{"compound": "Zr2Si3C2Ge3", "space_group": "R3m", "method": "DFT (PBE)", "formation energy from the elements [eV atom⁻¹]": 0.18}
{"compound": "In3P2As", "space_group": "I-4m2", "method": "PBE+D4", "computed smallest direct gap [eV]": 0.187}
{"compound": "LaFeO3", "space_group": "R-3c", "system": "magnetic ordering: ferromagnetic", "method": "MS2", "remark": "doubtful: it includes the strain energy of another functional's geometry", "formation energy from the elements [eV atom⁻¹]": -2.65, "experiment": "LaFeO3 (Pnma): formation enthalpy -1351 kJ/mol, or -2.801 eV/atom (compiled experimental thermochemistry)"}
{"compound": "NaZn2Al2", "space_group": "I4/mmm", "method": "DFT (PBE)", "remark": "doubtful: it includes the strain energy of another functional's geometry", "formation energy from the elements [eV atom⁻¹]": 0.10}
{"compound": "IrSi2", "space_group": "Fm-3m", "system": "uniaxial strain ∥ [001]: +2.4%", "method": "DFT (PBEsol)", "near-Fermi-level density of states (DOS, window half-width ≈ 0.2 eV) [states/eV per atom]": 0.339, "⟨vF⟩ [10⁵ m/s]": 8.054, "strain energy per atom [meV/atom]": 0.521, "σ (uniaxial, tension positive) [GPa]": 0.796}
{"compound": "CaCuP", "space_group": "P63/mmc", "system": "+1% biaxial (0001) strain at constant perpendicular cell length", "method": "SevenNet-0 (machine-learned potential)", "strain energy per atom [meV/atom]": 2.497, "mean biaxial stress (tension positive) [GPa]": 2.108}
{"compound": "BaCaTi2O6", "space_group": "P4/mmm", "system": "uniaxial strain ∥ [110]: +0.5%", "method": "PET-OMAD-S (machine-learned potential)", "average volume per atom [Å3/atom]": 12.0}
{"compound": "CrRe2O9", "space_group": "P4/mmm", "system": "in the WRe2O9 lattice", "method": "WC", "remark": "doubtful", "near-Fermi-level density of states (DOS, window half-width ≈ 0.4 eV) [states/eV per atom]": 0.252}